DFT results

Within r2SCAN+U+rVV10, NaTl3Mn2Cl8 (P-3m1) is found to have a distance to the next valence band of its spin of 0.01 eV.
Rb3Ce3ZrSe8 (R-3m) was studied in r2SCAN+rVV10, where its electron mass (in the ab plane) equals 0.80 m_e and its electron mass (along c) equals 2.1 m_e.
CrN (Cmcm) was studied in r2SCAN meta-GGA, where its gap slope with pressure equals -1.1 meV/GPa, its theoretical gap slope with log volume equals 0.29 eV, its theoretical least direct gap slope with log volume equals 1.31 eV, its log moment slope with log volume equals 0.70 and its hydrostatic bulk modulus equals 261 GPa. Experiment gives CrN (Pnma) a bulk modulus of 243 GPa (zero-pressure modulus from compression).
C16H16HgN2O8S2 (P-1) was studied in r2SCAN+rVV10, where its electron mass (at 18° from [1−1−1]) equals 1.9 m_e, its electron mass (at 12° from [101]) equals 3.2 m_e and its electron mass (at 13° from [11−1]) equals 7.6 m_e.
BeZnSn2As4 (I-42m) was studied in r2SCAN meta-GGA, where its mean Bader basin volume (Be) equals 2.8 Å³, its mean Bader basin volume (Zn) equals 16.1 Å³, its mean Bader basin volume (Sn) equals 24.3 Å³ and its mean Bader basin volume (As) equals 30.6 Å³.
CaPd2Zn4 (P42/mnm) was studied in r2SCAN meta-GGA, where its energy of formation equals -0.51 eV per atom.
Within r2SCAN+rVV10, PbTm2Se4 (Pnma) is found to have a distance to the next valence band of 0.06 eV.
Within r2SCAN meta-GGA, Rb2K2F5 (Cmce) is found to have a net moment of 0.11 μB per atom.
La4Co3CrO12 (P-1) was studied in r2SCAN+U, where its volume equals 11.3 Å³ per atom.
CaNiIrGa2 (I-4m2) was studied in r2SCAN meta-GGA, where its shear modulus equals 44.2 GPa, its Young's modulus equals 116 GPa, its Poisson ratio equals 0.31, its density equals 8.26 g/cm³, its hydrostatic bulk modulus equals 102 GPa and its universal anisotropy index equals 0.29.
KHgPuS3 (Cmcm) was studied in r2SCAN+rVV10, where its mean electron mass equals 4.90 electron masses.
V3O5F (P-1) was studied in r2SCAN+U, where its mean electron mass equals 3.00 electron masses.
SrCoNiAs2 (I-4m2) was studied in r2SCAN+SOC, where its orbital moments (spins along c, Co) equals 0.057 μB, its orbital moments (spins along c, Ni) equals 0.018 μB, its orbital moments (spins along a, Co) equals 0.062 μB and its orbital moments (spins along a, Ni) equals 0.007 μB.
MnAuAl2 (P4/mmm) was studied in r2SCAN meta-GGA, where its bulk modulus equals 120 GPa.
Within r2SCAN meta-GGA, Au2ZnBi (P21/m) is found to have a unscreened plasma energy of free electrons of 6.18 eV, a least unscreened plasma energy over polarisations of 5.83 eV, a lowest plasmon of 11.44 eV, a plasmonic quality −ε1/ε2 at 633 nm of 0.51, a sunlight absorbed by an opaque piece of 28 % and a daylight through a 10 nm film of 18 %.
Within r2SCAN meta-GGA, Sc5HfRu6 (Immm) is found to have a colour CIELAB (L*) of 71, a colour CIELAB (a*) of -8, a colour CIELAB (b*) of 1 and a colour CIELAB (C*) of 8.
Cs2NbAtBr5 (Fmm2) was studied in r2SCAN+rVV10 shifted to the HSE06 gap, where its refractive index at long wavelengths equals 2.03, its electronic permittivity equals 4.13, its refractive index at 589 nm equals 2.20, its birefringence at long wavelengths equals 0.117, its birefringence at 589 nm equals 0.229 and its onset of direct absorption at 1 per μm equals 1.63 eV.
Within r2SCAN meta-GGA, ordered W1.5Mo1.5Al (R32) is found to have an energy of formation of -0.17 eV per atom.
Hf3SnC (Cmcm) was studied in r2SCAN meta-GGA (remark: metallic, and in good metals electrons carry most of the heat), where its electronic thermal conductivity by Wiedemann Franz at 300 K equals 26 W/(m K), its bulk over shear modulus equals 1.74, its longitudinal sound speed equals 4.58 km/s, its transverse sound speed equals 2.61 km/s, its mean sound speed equals 2.90 km/s, its Debye temperature equals 329 K and its minimum lattice thermal conductivity equals 0.79 W/(m K).
ordered NiGa0.25Al0.75 (P4/mmm) was studied in r2SCAN meta-GGA, where its volume equals 11.8 Å³ per atom.
Within r2SCAN meta-GGA, Pt3Ge (Cmcm) is found to have an electrons per atom (filled shells, Pt 5d) of 9.0, a band centre from the Fermi level (filled shells, Pt 5d) of -3.39 eV, an electrons per atom (filled shells, Ge 4s) of 1.4, a band centre from the Fermi level (filled shells, Ge 4s) of -9.83 eV, an electrons per atom (filled shells, Ge 4p) of 2.7 and a band centre from the Fermi level (filled shells, Ge 4p) of -5.16 eV.
NbMo2Fe9 (R-3m) was studied in r2SCAN meta-GGA, where its mean Bader charge (Nb) equals 1.17 e, its mean Bader charge (Mo) equals 0.32 e and its mean Bader charge (Fe) equals -0.20 e.
Within r2SCAN meta-GGA, MgRh5Al6 (Immm) is found to have an electrons per atom (filled shells, Rh 4d) of 8.5, a band centre from the Fermi level (filled shells, Rh 4d) of -3.35 eV, an electrons per atom (filled shells, Al 3p) of 2.2 and a band centre from the Fermi level (filled shells, Al 3p) of -4.45 eV.
Within r2SCAN meta-GGA, Yb2Si2O7 (C2/m) is found to have a mean Bader basin volume (Yb) of 12.8 Å³, a mean Bader basin volume (Si) of 2.7 Å³ and a mean Bader basin volume (O) of 15.4 Å³.